First-principles data

ZnCoBr4, sheet / DFT-PBEsol / largest spin moment on one atom 2.369 μB
Mg₆CdFeO₈ (space group No. 123) / DFT-PBEsol / largest spin moment on one atom 3.574 μB
HfVO₄ (space group No. 31) / PBEsol+U / largest spin moment on one atom 1.060 μB
rock-salt barium telluride, neutral interstitial C, 32-atom simulation cell / DFT-PBE (remark: doubtful) / largest spin moment on one atom 0.425 μB
Pb2ZrTiO6 (space group Pm), N substituting for O (next to 2 Zr), 1 in 18 / DFT-PBE (remark: doubtful) / largest spin moment on one atom 0.478 μB
CdBe₄S₃Se₂ (space group No. 160), neutral Be-on-S antisite defect (site 1 of 3), 40-atom simulation cell / r²SCAN+D3(BJ)-ATM / largest spin moment on one atom 0.387 μB
cobalt metastannate (space group No. 148) / rev-vdW-DF2 / largest spin moment on one atom 2.572 μB
MnBi2Te4 (space group R-3m), sheet, 1 layer / optB88-vdW / largest spin moment on one atom 4.278 μB
ThCr2Si2-type SrCo₂P₂ (101) (space group No. 139), 3.5-Å-thick slab / DFT (LDA) / largest spin moment on one atom 0.558 μB
mercury sulfide (space group No. 186), neutral Hg vacancy (site 3 of 3), 36-atom simulation cell / PBE+D4 / largest spin moment on one atom 0.000 μB
In2PN (space group P-4m2), neutral P vacancy, 32-atom cell / DFT-PBE / largest spin moment on one atom 0.048 μB
NiO₈ICl (space group No. 146) / r²SCAN+rVV10 / largest spin moment on one atom 1.658 μB
CaCoNiAs₂ (100) (space group No. 119), 4.0-Å-thick slab / WC (remark: doubtful) / largest spin moment on one atom 0.001 μB
Ti₃VO₈ (space group No. 12) / HSEsol / largest spin moment on one atom 0.787 μB
BC₁₇, isolated sheet / DFT-HSE06 (remark: doubtful) / largest spin moment on one atom 0.000 μB
ordered Ga₀.₆Al₀.₄As (space group No. 1), neutral Al vacancy (site 1 of 2), 30-atom simulation cell / DFT-PBEsol / largest spin moment on one atom 0.106 μB
CdCl2-type NiCl2 (space group R-3m), sheet, 3 layers / PBE+D3(BJ) / largest spin moment on one atom 1.473 μB
GeSi5N8 (space group Pm), neutral N vacancy (site 1 of 8), 28-atom cell / DFT-PBEsol / largest spin moment on one atom 0.407 μB
vanadium(III) oxychloride (space group No. 59) / r²SCAN+rVV10 / largest spin moment on one atom 1.510 μB [experiment: ordered moment 1.48 μB (orthorhombic, for V, 4 K)]
Mg₂VBr₆ (space group No. 162) / DFT-PBEsol / largest spin moment on one atom 2.585 μB
ordered Mg₀.₅Zn₀.₅F₂ (space group No. 65), neutral interstitial H, biaxial ε_∥ = -2% on (001) ≡ {001}_tet, 24 atoms/cell / DFT-PBE (remark: doubtful) / largest spin moment on one atom 0.239 μB
sodium manganese dioxide (space group No. 2) / DFT-r2SCAN / largest spin moment on one atom 3.659 μB [experiment: ordered moment 2.92 μB (for Mn, neutron powder diffraction)]
PbBiFeTiO₆ (space group No. 44) / DFT-PBEsol / largest spin moment on one atom 3.862 μB
CdMnCl₄, isolated sheet / rSCAN / largest spin moment on one atom 4.420 μB
HgMnO3 (space group Pm-3m) / DFT-r2SCAN / largest spin moment on one atom 2.421 μB
Fe2PtPd (space group Pmmm), (110) surface, 8.7 Å film / DFT-PBEsol (remark: doubtful: differences from other cells or methods may come from unequal k-meshes, smearings or other settings) / largest spin moment on one atom 3.066 μB
MnSbS2Br (space group C2/m), (010) surface, 7.6 Å film / DFT-PBEsol / largest spin moment on one atom 4.329 μB
PaS₂ (space group No. 225) / DFT (LDA) / largest spin moment on one atom 0.741 μB
NaCoCl₃ (space group No. 63) / DFT-PBEsol / largest spin moment on one atom 2.465 μB
yttrium chromite (100) (space group No. 62), 11.2-Å-thick slab / DFT (LDA) (remark: not the ground state) / largest spin moment on one atom 2.930 μB
CFTS (space group No. 42) / DFT-PBEsol / largest spin moment on one atom 2.903 μB
NiClI (space group No. 160), isolated sheet, layer count 2 / DFT-HSE06 / largest spin moment on one atom 1.554 μB